Computed values

* rhombohedral LaGaO3, P = 3 GPa: MS1 V/N 11.7 Å³/atom [measured: LaGaO3 (R-3c) at ambient pressure: volume 11.91 Å³/atom (diffraction)]
* TaAsP (space group P2/c, No. 13), uniaxial strain ε = -1.6% along [010]: PBEsol V/N 16.5 Å³/atom
* In2Cu3SnSb3 (space group Cm, No. 8), uniaxial strain ε = +1.5% along [010]: PET-MAD-S 1.6 (machine-learned potential) V/N 22.4 Å³/atom
* NbCrMo2C2N2 (space group P-3m1): r2SCAN V/N 10.0 Å³/atom
* Cu9In4 (space group P-43m): PET-OMAD-S (machine-learned potential) V/N 14.3 Å³/atom
* MnCu2Ga (space group F-43m, No. 216): MACE-MPA-0 (machine-learned potential) V/N 13.3 Å³/atom
* AgCrRh2 (space group P4/mmm, No. 123): PET-OMat-S (machine-learned potential) V/N 14.4 Å³/atom
* Sc3Hf2TiIr6 (space group Cmmm, No. 65): r²SCAN+SOC V/N 16.7 Å³/atom
* Nb3Co3Al2 (space group R32, No. 155): N12 V/N 14.0 Å³/atom
* Ga2Al3N3P2 (space group R3m): r2SCAN V/N 14.2 Å³/atom
* alpha-Fe2O3, P = 5 GPa: r2SCAN (remark: doubtful: the run may have ended in a false, metastable or unconverged electronic or spin state) V/N 8.6 Å³/atom [measured: Fe2O3 (R-3c) at ambient pressure: volume 10.06 Å³/atom (diffraction)]
* Sr2YFe3O9 (space group P-3m1, No. 164): PBEsol V/N 10.7 Å³/atom
* Cu4CdSnS6 (space group P2/m, No. 10): PBEsol V/N 16.6 Å³/atom
* BiBr2I (space group C2/m): MACE-MPA-0+D3(BJ) (machine-learned potential) V/N 39.1 Å³/atom
* PtSi2O4 (space group P21/c), -1% uniaxial strain along [100]: rev-vdW-DF2 V/N 10.7 Å³/atom
* Sn2Si5C6Ge (space group R3m, No. 160), P = 2.5 GPa: PBEsol V/N 12.9 Å³/atom